Computed values

ordered In1.5Al0.5Te3 (Cm) | r2SCAN | volume: 41.2 Å³/atom
Ni3Al2 (R-3m) | r2SCAN | density: 6.68 g/cm^3 | E_compound − E_competing phases: 31 meV per atom | cohesive energy per atom: 4.78 eV/atom | density of states at the Fermi level: 0.55 per eV per atom
LiCo2P (Fm-3m) | PBE | total magnetic moment per atom: 0.00 μB/atom
Gd3PbC (Pm-3m) | r2SCAN | density: 9.36 g/cm^3 | E_compound − E_competing phases: -92 meV per atom | cohesive energy per atom: 5.13 eV/atom | density of states at the Fermi level: 0.32 per eV per atom
V7Al3 (Cm) | r2SCAN | ΔH_f: -0.26 eV/atom
PaZrAs2 (R-3m) | r2SCAN | volume: 22.4 Å³/atom
Hg3Mn2S3 (Cm) | r2SCAN+rVV10 | volume: 20.7 Å³/atom
cobalt trifluoride (CoF3) (C2/c) | spin-polarised G0W0@HSE06 | HSE06+G0W0 offset of the lowest empty d level above the conduction band minimum: 0.00 eV
AgCdCrF5 (Pmmm) | r2SCAN+U | total magnetic moment per atom: 0.00 μB/atom
KAg2AcTe4 (I4mm) | r2SCAN+rVV10 | ΔH_f: -0.89 eV/atom
CrPt3 (P63/mmc) | r2SCAN | density: 17.72 g/cm^3 | E_compound − E_competing phases: 70 meV per atom | cohesive energy per atom: 5.40 eV/atom | density of states at the Fermi level: 1.40 per eV per atom
Pt4Se3Cl2 (I-4m2) | r2SCAN+rVV10 | total magnetic moment per atom: 0.00 μB/atom
BaSc2ZrSe6 (R-3) | DD-RSH-CAM with spin-orbit coupling | computed band-gap energy: 2.03 eV
terbium orthoferrite (TbFeO3) (R3c) | r2SCAN | ΔH_f: -2.78 eV/atom; vs experimental value: TbFeO3 (Pnma): formation enthalpy -1372 kJ/mol (298.15 K, solid-state electrochemical cells and DSC)
silver aluminium sulfide (AgAlS2) (Cmmm) | HSE06 | total magnetic moment per atom: 0.00 μB/atom
Li3GdBr6 (C2) | r2SCAN+rVV10 (remark: the magnetic order is undecided) | largest atomic magnetic moment: 6.97 μB | magnetic polarization J: 0.32 T | energetic preference for ferromagnetism over the lowest-lying alternative ordering: 0.0 meV per magnetic atom